{"formula": "In6O12W", "sg": "R-3", "case": "-0.75% biaxial strain in the (11-20) plane", "xc": "hybrid DFT (HSE06)", "calculated band gap Eg [eV]": 3.77}
{"formula": "GeO4Zr", "sg": "Cm", "xc": "optPBE-vdW", "average volume per atom [Å^3/atom]": 13.4, "measured": "GeO4Zr (I41/a): volume = 10.41 Å³/atom (diffraction)"}
{"formula": "As2Mg", "sg": "Cmce", "xc": "hybrid DFT (HSE06)", "remark": "doubtful: it includes the strain energy of another functional's geometry", "formation energy [eV per atom]": -0.39}
{"formula": "GaMg2O6V", "sg": "R3", "xc": "SevenNet-l3i5 (machine-learned potential)", "second-order elastic constant C44 [GPa]": 52.92, "Poisson's ratio (Hill)": 0.329, "speed of sound (longitudinal, polycrystalline) [km s⁻¹]": 7.302, "isotropic aggregate VS [km s⁻¹]": 3.689, "Debye characteristic temperature from elastic data [K]": 564.5}